Computed values

Calculations on C10H2F4O2Te in P-1 with OFR2 (remark: doubtful) yield a reciprocal of the direction-averaged inverse hole effective mass of 5.947 mₑ. Calculations on Ga2AlN2P in Imm2 (-0.5% biaxial strain in the (010) plane) with PBEsol yield a strong-absorption edge at α = 10 × 10⁴ cm⁻¹ of 2.939 eV, a spectral reflectance at 589 nm of 25.98 %, a refractive index at 589 nm of 3.068, an extinction coefficient at 589 nm of 0.173, a refractive index at 193 nm of 2.459 and an extinction coefficient at 193 nm of 2.193. Calculations on Zr4C in Pm-3m with PET-OMat-S (machine-learned potential) yield a Hill shear modulus of 49.08 GPa, a Young's modulus (Voigt–Reuss–Hill average) of 129.3 GPa, a C11 of 183.8 GPa, a C12 of 85.45 GPa, a C44 of 49.02 GPa and a polycrystalline Poisson's ratio ν (Hill average) of 0.318. With r²SCAN, we obtain for Bi2Te3O10 in C2/c a volume per atom of 16.3 Å³/atom. With SG4, we obtain for Sr4PSbICl in P-1 (P-1 order) an electron band mass of 0.40 mₑ. With PET-OMat-S (machine-learned potential), we obtain for LaNi2B2C in I4/mmm (on the lattice of UNi2B2C) a highest Γ-point phonon frequency of the simulation cell of 1233 cm^-1. With BEEF-vdW, we obtain for V2GaB in P6_3/mmc (on the lattice of V2GaC) a calculated energy band gap of 0.00 eV. With AM05, we obtain for MgCdS2 in Pmc21 a ΔE_f of -0.99 eV per atom. Calculations on PtPdHgIn in Pmmm (at 8 GPa) with PBEsol yield a volume per atom of 16.4 Å³/atom. With r²SCAN, we obtain for Sn3PbO8 in Pm (+1% biaxial strain in the (001) plane) a calculated energy band gap of 0.84 eV. With HSE03, we obtain for In5PAs4 in Imm2 a calculated energy band gap of 0.41 eV. With SevenNet-l3i5 (machine-learned potential), we obtain for Cd3Zn2Te5 in R3m a wavenumber of the lowest-lying optical phonon at the Brillouin zone centre (negative if imaginary) of 22.07 cm^-1. Calculations on FePtF6 in R-3 with r²SCAN yield a volume per atom of 12.7 Å³/atom. Calculations on La4In5O13 in Pbam with HSE06 (remark: doubtful: it includes the strain energy of another functional's geometry) yield a ΔE_f of -2.44 eV per atom. With HSE12, we obtain for Rh5PtNi4 in P3m1 (-2.4% uniaxial strain along [0001]) (remark: doubtful: the cells may be in different spin or electronic states, so their differences needn't come from the stated change) a magnetic moment of 1.04 μB/atom. With r²SCAN, we obtain for In4AlN3Sb2 in Cm an electronic density of states near the Fermi level (within about 0.2 eV) of 0.137 states/eV per atom. Calculations on Gd3Pt2AuIn3 in P-62m with HSEsol yield a volume per atom of 21.8 Å³/atom. Calculations on monoclinic HfO2 with PBEsol yield a minimum distance from Hf to its nearest neighbors of 2.033 Å and a longest Hf–X distance (X = first-shell neighbor) of 2.218 Å. With PBEsol, we obtain for CsSr2BiO5 in Immm (on the lattice of RbSr2BiO5) a calculated energy band gap of 1.29 eV. Calculations on C2Cl4N3P in Cmcm (at 1.5 GPa) with LC-ωPBE yield a calculated direct gap E_g,dir of 10.85 eV. Calculations on AgAl5 in P4/mmm with HSE06 yield a calculated energy band gap of 0.00 eV. Calculations on MnFe2Cd in P4/mmm with PET-OMat-S (machine-learned potential) yield a volume per atom of 14.2 Å³/atom. With r²SCAN, we obtain for Hf2NbGe2 in P4/mbm a ρ of 10.98 g/cm³, a mean nearest-neighbour distance of 2.637 Å, a lattice constant a of 6.935 Å, a c-axis length of 3.743 Å and an average Nb-site bond length (4 nearest neighbors) of 2.721 Å. With PET-OMat-S (machine-learned potential), we obtain for CuInSnTeSe3 in P1 (-2.4% uniaxial strain along [010]) a volume per atom of 28.9 Å³/atom. With PBEsol, we obtain for CoPt2Ni5 in I4/mmm (+0.75% uniaxial strain along [001]) a volume per atom of 11.7 Å³/atom. With PBEsol, we obtain for RhCo3Ag3Au in P-4m2 (on the lattice of RhCo3Ag3Cu) a mean nearest-neighbour distance of 2.627 Å and an average Au-site bond length (12 nearest neighbors) of 2.648 Å. Calculations on Sc2BiSbO8 in Cmmm with SevenNet-0 (machine-learned potential) (remark: without LO-TO splitting) yield an ω_max(Γ) of 688 cm^-1. With MACE-MPA-0 (machine-learned potential), we obtain for Ti6Cd2C in Fm-3m a volume per atom of 16.3 Å³/atom. With LDA, we obtain for Pt4Cu5Al3 in P3m1 an electronic density of states near the Fermi level (within about 0.4 eV) of 0.335 states/eV per atom. Calculations on C13H10N4O5 in C2 with PET-MAD-S 1.6+D3(BJ) (machine-learned potential) yield a volume per atom of 9.6 Å³/atom. Experimentally, it has a volume of 9.89 Å³/atom (120 K, diffraction). With PBEsol+DMFT, we obtain for Mg3RuAu2 in P4/mmm a largest long-lived d-shell local moment in the paramagnetic state of 0.165 Bohr magnetons, a max. d-shell μ_inst of 1.308 Bohr magnetons and a quasiparticle mass renormalization of 1.186. Calculations on ScIrCoSi in F-43m with WC yield an electronic density of states near the Fermi level (within about 0.2 eV) of 0.324 states/eV per atom, an average band velocity magnitude at E_F of 4.250 10⁵ m/s, a spin polarization near E_F of 87.05 % and a maximum spin magnetic moment on a single atom of 0.964 Bohr magnetons.